DFT results

Ca5S4Se [C2/m] by evGW0@r²SCAN -> calculated bandgap energy 4.46 eV
Mo2CrRuN4 [P-3m1], P-3m1 order with 18% unlike pairs by HSE06 -> calculated bandgap energy 0.00 eV
gold copper chloride AuCuCl6 [R-3] by PBEsol+DMFT -> calculated bandgap energy 1.30 eV
C8H10BrNO [P-1] by evGW@r²SCAN -> calculated bandgap energy 6.31 eV
GaAsO4 [C2/m] by HSE06 -> calculated bandgap energy 3.20 eV
Ti4RuPd [P4/mmm] by SCAN -> calculated bandgap energy 0.00 eV
kawazulite (Bi2Te2Se), uniaxially strained by -0.75% along [1-100] by DD-r²SCANH -> calculated bandgap energy 0.68 eV; vs measured: unstrained Bi2Te2Se (tetradymite, rhombohedral, R-3m): band gap = 0.26 eV (powder, 300 K, diffuse reflectance FT-IR)
Ta-Cu compound TaCu2 [Fd-3m] by LDA -> calculated bandgap energy 0.00 eV
SnPd2Cu [P4/mmm] by r²SCAN -> calculated bandgap energy 0.00 eV
Ti-Pd-Au compound Ti2Pd3Au4 [C2/m], lattice fixed to that of Hf2Pd3Au4 by HSE06 -> calculated bandgap energy 0.00 eV
scheelite SrWO4 [I41/a], +3% shear strain between [001] and [100] by evGW0@PBEsol -> calculated bandgap energy 7.09 eV
Ta-Fe-Co compound TaFeCo4 [F-43m] by HISS -> calculated bandgap energy 0.00 eV